We ran rev-vdW-DF2 on theta-TaN (P-6m2) (+2.25% shear strain between [1-100] and [11-20]) and found that its theoretical band gap is 0.00 eV. In experiments on unstrained TaN (ε, hexagonal, P-62m), the band gap is 0 eV (a metal, no gap).
We ran HSE06@PBE on RbCdCO3F (P-6m2) and found that its theoretical band gap is 3.51 eV. Experimentally, it has an optical gap of 5.05 eV (powder, diffuse reflectance).
When monoclinic Ga₂PAs (Cm, #8) ((010) plane strained biaxially by +1%) is calculated with evGW0@r2SCAN, the theoretical band gap is 2.00 eV. As measured, unstrained Ga2PAs (alloy, F-43m) has a band gap of 2.0 eV (300 K).
We ran v2-sregTM on Ta6PtAl (Pm-3) (on the lattice of V6PtAl) and found that its theoretical band gap is 0.00 eV.
When tetragonal GaBN₂ (P-4m2, #115) (+2% [110] uniaxial strain) is calculated with HSE06, the theoretical band gap is 4.30 eV.
When trigonal Al₂Ga₂Se₃S (P3m1, #156) (at 2 GPa) is calculated with HSE06@PBE, the theoretical band gap is 1.52 eV.
We ran HSE03 on trigonal ScInB₂N₄ (P3m1, #156) and found that its theoretical band gap is 2.18 eV.
When tetragonal Ni₃IrCa₂P₄ (P-4m2, #115) is calculated with PBEsol, the theoretical band gap is 0.00 eV.